rev-vdW-DF2 gives monoclinic CuSe<sub>4</sub>W [P2/m] a volume of 21.0 Å³ per atom. LDA gives diopside (CaMgSi2O6) [C2/c] (+2% biaxial strain in the (001) plane) a volume of 11.0 Å³ per atom. In the lab, unstrained CaMgSi2O6 (C2/c) shows a volume of 10.93 Å³/atom (10 K, diffraction). PBE predicts that Tb3MnBi5 [P63/mcm] has a volume of 27.9 Å³ per atom. PBE gives rhombohedral Al<sub>6</sub>As<sub>6</sub>GaSb [R3m] a volume of 24.5 Å³ per atom.